Calculated properties

Within HSE06@PBE, the (11-20) rhombohedral ordered Ca0.5Ba0.5S surface in R-3m, rhombohedral (4.2 Å slab) is found to have a theoretical minimum vertical band gap of 3.624 eV.
the (0 0 1) monoclinic InGaAlN3 surface in P2_1, monoclinic (9.8 Å slab) was studied in PBEsol, where its theoretical band-gap energy equals 1.61 eV.
A thin (001)-oriented layer of titanium disilicide (approx. thickness 7 Å, Mo instead of the outermost Si) was studied in PBEsol, where its work function equals 4.78 eV.
Within HSE06@PBE, the (0001) layered hexagonal aluminum nitride surface (6.3 Å slab) is found to have an ionization potential (IP) of 6.31 eV. Experimentally, AlN (P63mc) has an ionisation energy of 9.5 eV (air-exposed epitaxial film, unchanged after sputter and anneal, synchrotron ARUPS).
tetragonal YCd4SbS2O2 in P4/mmm, tetragonal was studied in HSE06, where its theoretical band-gap energy equals 0.00 eV.
the (0 0 1) rock salt zinc oxide surface in Fm-3m, cubic (6.4 Å slab) was studied in HSE06@PBE, where its EA equals 3.99 eV. In the lab, ZnO (P63mc) shows an electron affinity of 4.2 eV.
A 2D slab of monoclinic Sn3S2Se4 in Cm, monoclinic (2-layer) was studied in PBE+D3(BJ), where its cleaving energy equals 0.36 J m-2.
Within r2SCAN, hexagonal CdZn2Se3 in P6_3mc, hexagonal is found to have a heat of formation of -0.79 eV per atom.
the (1 0 0) tetragonal Cd2MgSe3 surface in I-4m2, tetragonal (10.7 Å slab) was studied in r2SCAN (remark: doubtful: it includes the strain energy of another functional's geometry), where its surface formation energy equals 0.43 J m-2.
The (110) surface of zinc-blende ZnSe in F-43m (10.0 Å film) was studied in PBE0@PBE, where its EA equals 3.21 eV. Experiment gives it an electron affinity of 4.12 eV ((110) face, photoemission ionisation energy minus band gap).
Within PBE, the (0 0 1) ε-iron monosilicide surface in P2_13, cubic (11.2 Å slab) (remark: doubtful) is found to have a mean nearest-neighbor separation of 2.292 angstrom, a slab thickness between the outermost nuclei of 9.627 angstrom and a shortest interatomic distance of 2.271 angstrom.
Within PBE, the (100) surface of NbNO in I41md (7.8 Å film) is found to have an ionization potential (IP) of 6.35 eV.
Within PBE, the (1 1 1) L12 NbRu3 surface (9.0 Å slab) is found to have a theoretical band-gap energy of 0.00 eV. Measurements on bulk NbRu3 (phase not stated) find a band gap of 0 eV (a metal, no gap).
Within PBE, the (1 1 0) tetragonal ordered PbS0.25Se0.75 surface in P4/mmm, tetragonal (15.1 Å slab) is found to have an EA of 3.64 eV.
Within PBEsol, the (0001) corundum-type indium(III) oxide surface in R-3c, rhombohedral (9.8 Å slab) (remark: doubtful: it includes the strain energy of another functional's geometry) is found to have a surface formation energy of 1.10 J m-2.
the (11-20) hexagonal ordered Sn0.5Si0.5C surface in P6_3mc, hexagonal (6.7 Å slab) was studied in PBE, where its ionization potential (IP) equals 5.02 eV.
Within revPBE, Ba2WTeO8 in I-4 (remark: doubtful: it includes the strain energy of another functional's geometry) is found to have a ΔE_mix vs. I41/a BaWO4 and I41/a BaTeO4 of 0.478 meV per atom.
the (11-20) hexagonal CoAg surface in P-6m2, hexagonal (5.3 Å slab) was studied in PBEsol, where its average DOS within approximately ±0.2 eV of the Fermi level equals 1.064 states/eV per atom, its spin polarization near the Fermi level equals -64.34 % and its largest atomic spin magnetic moment equals 1.793 μB.
Ag substituting for Zn in Mg3ZnO4 in Pm-3m (1 in 4) was studied in PBEsol (remark: doubtful), where its M_tot per cell equals 0.407 μB and its largest atomic spin magnetic moment equals 0.134 μB.
Within r2SCAN, the (10-10) surface of SrCu4As2 in R-3m (4.9 Å film) is found to have a work function of 4.02 eV.
LaThZn in Ima2 was studied in WC (remark: doubtful: it includes the strain energy of another functional's geometry), where its ΔE_mix vs. I4/mcm Th2Zn and I4/mcm La2Zn equals 37.68 meV per atom.
Within r2SCAN, tetragonal LaAuAl3 in I4mm, tetragonal is found to have an average DOS within approximately ±0.4 eV of the Fermi level of 0.257 states/eV per atom.
Au3Cu2BiIn2Sn in P3m1 was studied in PBE+D3(BJ) (remark: doubtful: the cell and its end members may not have kept one structure), where its ΔE_mix vs. P3m1 Au3Bi3In2Sn and P3m1 Au3Cu3In2Sn equals 17.82 meV per atom.
triclinic SnGeSi2O8 in P1, triclinic was studied in PBE, where its ΔE_mix vs. C2 SnSiO4 and C2 GeSiO4 equals -5.988 meV per atom.